DFT results

Compound	Symmetry	Case	Method	Remark	Result	experiment
GaLa3Rh18Si11	C2, no. 5	-	HISS	-	D(E) averaged from about 0.4 eV below to about 0.4 eV above E_F 0.265 states/eV per atom	-
AsGaIn4P4	Imm2, no. 44	(010) facet, 6.2 Å thick film	HSE06	-	calculated E_g (direct) 1.398 eV	-
Hf2Mo2C3	C2/m	(001) surface, 15.6 Å film	r²SCAN	-	surface energy per unit area 2.38 J/m²	-
Zr3Ti3NiSb2	P31m	neutral Ti vacancy, 27-atom cell	HSEsol	-	D(E) averaged from about 0.4 eV below to about 0.4 eV above E_F 0.608 states/eV per atom	-
CrZnSF5	P1	Ga substituting for Zn (4-fold site), 1 in 4	PBEsol	-	substitution energy -0.70 eV	-
Na2RbSe4Ta	I-42m, no. 121	(100) facet, 7.5 Å thick film	HSE06	-	mean nearest-neighbour (NN) spacing 2.637 Å; vertical distance between the film's topmost and bottommost nuclei 6.840 Å; separation of the closest pair of atoms 2.363 Å	-
InLa2	Pnma, no. 62	(001) facet, 9.8 Å thick film	PBEsol	-	calculated energy gap 0.00 eV	-
Sc5Ir4Ga	P4/mmm	(110) surface, 6.8 Å film	r²SCAN	-	mean nearest-neighbour (NN) spacing 2.728 Å; vertical distance between the film's topmost and bottommost nuclei 4.730 Å; separation of the closest pair of atoms 2.615 Å	-
Ir3Mo	P6_3/mmc, no. 194	Zr substituting for Ir (ZrIr), Zr doping level: 16.7%	PBEsol	-	D(E) averaged from about 0.4 eV below to about 0.4 eV above E_F 0.738 states/eV per atom	-
Mg3Pd2PtY3	P31m, no. 157	neutral vacancy on the Y sublattice (VY), cell size N_atoms = 54	PBEsol	-	D(E) averaged from about 0.4 eV below to about 0.4 eV above E_F 0.681 states/eV per atom	-
InSbS	Cm	-	HSE06+D3	-	volume per atom 28.0 Å³ per atom	-
Ru4ScSn6	I-42m, no. 121	(001) facet, 9.8 Å thick film	LDA	-	D(E) averaged from about 0.2 eV below to about 0.2 eV above E_F 0.711 states/eV per atom	-
Cr5W	C2/m, no. 12	-	r²SCAN	-	separation of the closest pair of atoms 2.426 Å	-
ZrSn2S2Se4	P3m1	Bi substituting for Sn (next to 3 S and 3 Se), 1 in 8	HSE06+D3(BJ)	-	calculated energy separation between the highest filled and lowest empty states 0.000 eV	-
PtS6SnTi	R3, no. 146	2D sheet, 2-layer slab	rVV10	-	electron effective mass m* 1.04 m_0	-
AgCo5Ti4	P4/mmm, no. 123	(110) facet, 8.4 Å thick film	HSE06	-	electron work function 4.41 eV	-
CGa2LaOs2	P4/mmm, no. 123	-	PET-MAD-S 1.6 (machine-learned potential)	-	volume per atom 16.2 Å³ per atom	-
Hg2S4SeZn3	Cm, no. 8	(010) facet, 7.9 Å thick film	HSE06	-	ionization energy 6.44 eV	-
As2La2SSc4	Cm, no. 8	-	r²SCAN+rVV10	-	calculated energy gap 0.00 eV	-
S4Te2Zr3	P3m1, no. 156	neutral vacancy on the S sublattice (VS) (site 2 of 4), cell size N_atoms = 36	r²SCAN+D3(BJ)	-	D(E) averaged from about 0.4 eV below to about 0.4 eV above E_F 0.305 states/eV per atom	-
trirutile F6GeLi2	-	(101) facet, 8.1 Å thick film	PET-MAD-S 1.6 (machine-learned potential)	-	surface energy per unit area 0.37 J/m²	-
Cl6Cs2Sn	P-3m1, no. 164	(10-10) facet, 6.2 Å thick film	r²SCAN	-	ionization energy 6.51 eV	-
Si2W	Cmcm, no. 63	-	PET-OMAD-S (machine-learned potential)	-	volume per atom 13.5 Å³ per atom	Si2W (I4/mmm): volume = 13.48 Å³/atom (diffraction)
CaCuBi	F-43m	(110) surface, 9.3 Å film	HSE06	doubtful: it includes the strain energy of another functional's geometry	surface energy per unit area 0.73 J/m²	-